DFT results

According to optB86b-vdW, yttrium orthoaluminate (space group Pnma, no. 62) has an elastic stiffness coefficient c33 of 374 GPa, an elastic stiffness coefficient c44 of 139 GPa and an elastic stiffness coefficient c66 of 160 GPa.

According to HSE, akimotoite (magnesium metasilicate) has a unit cell dimension a of 4.724 Å and a length of lattice vector c of 13.562 Å. Experiment gives it a = 4.728, c = 13.559 Å (ilmenite type).

According to DFT-LDA, lutetium nitride (space group Fm-3m, no. 225) has a volume of 12.6 A^3/atom. In experiments on it, the volume is 13.53 Å³/atom (diffraction).

According to r2SCAN+rVV10, corrected for spin-orbit coupling, LaAu (space group Pnma, no. 62) has a ΔH_f of -0.89 eV per atom.